Calculated properties

GeSi5 (P3m1) was studied in DFT (PBEsol), where its bulk modulus equals 90 GPa.

Within DFT (PBEsol), ordered W0.25Mo0.75 (P2/m, #10) (+1.5% equibiaxial strain in (001)) is found to have a longest distance from W to its first shell of neighbours of 2.761 Å and a strain normal to the (001) plane of -1.294 %.

Within DFT (PBEsol), ThCo2H2 (P6/mmm, #191) is found to have a volume of 11 Å³/atom.

Within DFT (PBE), ordered Al0.75Ga0.25Sb (P-43m, #215) is found to have a volume of 30 Å³/atom.

Ga4PAsSb2 (P3m1, #156) was studied in PET-MAD-S 1.6 (machine-learned potential) (remark: without LO-TO splitting), where its top optical phonon equals 352 cm-1.

Ag2InVO5 (P4mm, #99) was studied in DFT (PBE), where its volume equals 14 Å³/atom.

Within PET-MAD-S 1.6 (machine-learned potential), Li2Ca4HgCd (R-3m, #166) (remark: without LO-TO splitting) is found to have a top optical phonon of 264 cm-1.

Gd2Ni5B4 (C2/m) was studied in PBE+U, where its lattice constant a equals 9.781 Å, its lattice constant b equals 5.038 Å, its lattice constant c equals 6.732 Å and its β of the conventional cell equals 126.4 °.

Within DFT (PBE), Mg6AlSn (P-6m2, #187) (+1.5% equibiaxial strain in (11-20)) is found to have a volume of 22 Å³/atom.

BaSrTi2O6 (Fm-3m) (-2.4% biaxial strain in the (001) plane) was studied in DFT (PBEsol), where its density equals 5.848 g/cm³, its mean distance to the nearest neighbour equals 2.097 Å, its shortest distance from Ba to its first shell of neighbours equals 2.718 Å, its longest distance from Ba to its first shell of neighbours equals 2.775 Å and its strain normal to the (001) plane equals 1.687 %.

Ta5NbN3 (Cm, #8) was studied in SCAN (remark: doubtful: it includes the strain energy of another functional's geometry), where its energy of formation equals -1.0 eV/atom.

An atomically thin sheet of Zr3Cl4F2 (+1.5% in-plane uniaxial strain perpendicular to the shortest lattice vector) was studied in PW91, where its ionization energy equals 4.1 eV.

Experimentally, unstrained InP (F-43m) has a hole mass of 0.64 m_e. Within DFT (PBEsol), zinc-blende InP (+2.4% equibiaxial strain in (001)) is found to have a hole mass (harmonic mean over directions) of 0.072 m_e, an energy relative to the unstrained cell of 7.690 meV/atom and a mean in-plane stress, positive in tension of 1.978 GPa.

KLi6BiO6 (R-3m, #166) (+1% [1-100] uniaxial strain) was studied in DFT (PBE), where its mean electron mass equals 0.50 m_e.

ZrCu (P-6m2, #187) was studied in DFT (PBEsol), where its density of states within about 0.2 eV of the Fermi level equals 0.937 states/eV per atom and its mean Fermi velocity equals 3.520 10⁵ m/s.

Within DFT (PBE), Au2AlPbO4 (P-6m2, #187) is found to have a lattice constant a of 3.184 Å, a lattice constant c of 25.86 Å, a density of 10.12 g/cm³, a mean distance to the nearest neighbour of 2.078 Å, a shortest distance from Al to its first shell of neighbours of 2.038 Å and a longest distance from Al to its first shell of neighbours of 2.039 Å.

Within DFT (PBEsol), Hf6AlSiC4 (P-6m2, #187) (in the unit cell of W6AlSiC4) is found to have a density of states within about 0.4 eV of the Fermi level of 0.264 states/eV per atom.

Within optB88-vdW, Cr2PAs (P-6m2) is found to have a net moment of 1.1 μB/atom.

Experiment gives MnTe (P63/mmc) a = 4.143 Å (α, NiAs type, 293 K) and a density of 6.14 g/cm³ (α, NiAs type, from older lattice constants, X-ray lattice constants). Within DFT (PBEsol), MnTe (P63/mmc, #194) is found to have a lattice constant a of 3.987 Å, a lattice constant c of 6.242 Å, a density of 7.055 g/cm³ and a mean distance to the nearest neighbour of 2.781 Å.

rock-salt LaTe (Fm-3m, #225) was studied in PET-MAD-S 1.6 (machine-learned potential) (remark: without LO-TO splitting), where its top optical phonon equals 144 cm-1.

Within DFT (PBE), BaSrCl4 (P4/mmm) is found to have a lowest optical phonon at the zone centre (negative if imaginary) of 66.78 cm⁻¹, a mean electronic relative permittivity of 2.885, a long-wavelength refractive index (mean over directions) of 1.698 and a birefringence (extraordinary less ordinary index) of 0.006.

In experiments on TiMn2 (P63/mmc), the volume is 13.38 Å³/atom (diffraction). TiMn2 (P63/mmc) was studied in RPBE, where its volume equals 13 Å³/atom.

NbSe2F (Amm2, #38) was studied in PBE0 (remark: doubtful: the run may have ended in a false, metastable or unconverged electronic or spin state), where its calculated smallest direct gap equals 0.595 eV.

YLuO3 (P3m1, #156) (+1% equibiaxial strain in (11-20)) was studied in DFT (PBE), where its strain normal to the (11-20) plane equals -0.933 %.

NiWMoAl (F-43m, #216) was studied in DFT (PBE), where its density of states within about 0.2 eV of the Fermi level equals 0.850 states/eV per atom, its mean Fermi velocity equals 3.009 10⁵ m/s, its shear modulus (Hill average) equals 46.63 GPa, its Young's modulus (Hill average) equals 130.1 GPa, its elastic constant C11 equals 235.8 GPa and its elastic constant C12 equals 190.8 GPa.

Au3Ag2In2Sn3 (Pm, #6) (P = 1.5 GPa) was studied in r2SCAN meta-GGA, where its longest distance from Sn to its first shell of neighbours equals 3.726 Å and its change in volume equals -2.121 %.

cubic HfO2 was studied in SCAN (remark: doubtful), where its lowest optical phonon at the zone centre (negative if imaginary) equals 232.3 cm⁻¹.

Fe2Mn2Ni (I4mm, #107) was studied in PET-OMat-S (machine-learned potential) (remark: not the ground state; without LO-TO splitting), where its top optical phonon equals 258 cm-1.

Sr2AlBiO6 (P4/mmm, #123) was studied in SevenNet-l3i5 (machine-learned potential), where its lowest optical phonon at the zone centre (negative if imaginary) equals -81.90 cm⁻¹.

Within SCAN, ordered Hf0.5Zr0.5 (Pm-3m, #221) is found to have an energy of formation of 0.1 eV/atom.

Within PBE+D3(BJ), Cd2SbPTe6 (Cm, #8) is found to have a density of states within about 0.2 eV of the Fermi level of 0.380 states/eV per atom.

Within PET-OMat-S (machine-learned potential), LiZr2S4 (C2/m, #12) (remark: without LO-TO splitting) is found to have a top optical phonon of 356 cm-1.